r²SCAN+U gives K6Ni5F24 [R-3m] a formation enthalpy of -2.21 eV per atom. PBEsol+DMFT at 600 K, paramagnetic predicts that LaVS3 [Pnma] (double counting: following, kelvin: 600) has a paramagnetic bandgap E_g calculated with DMFT of 0.0 eV, a DMFT long-time local moment along one axis in the paramagnetic state, maximum over sites of 1.9 μ_B and a max. local √⟨m_z²⟩ (DMFT) of 2.36 μ_B. r²SCAN, from the Fermi surface predicts that alpha-Sr2VO4 [No. 139] has an average Drude plasma frequency of 2.22 eV. r2SCAN meta-GGA predicts that Tl2Te3 [No. 15] has a volume per atom of 34.8 A^3/atom. When Tl2Te3 (Cc) is measured, the volume is 32.91 Å³/atom (diffraction). r²SCAN+U gives Na2MoF6 [No. 12] a density of 2.47 g/cc and an energy relative to the most stable decomposition products of 51 meV/atom. r²SCAN+U gives Mn2RuO6 [P42/mnm] a transport spin polarization for the optimal current direction of 0.0 %, a maximal altermagnetic spin-splitting energy of 0.00 eV, an average altermagnetic spin splitting of 0.000 eV and an E(lowest non-altermagnetic order) − E(lowest altermagnetic order) of -36.3 meV per magnetic atom. r2SCAN meta-GGA predicts that RbH2PO4 [P21/c] has a shear modulus μ of 57 GPa and a tensile modulus of 145 GPa. r²SCAN+U predicts that Ni5O8 [R-3m] has a formation enthalpy of -0.75 eV per atom.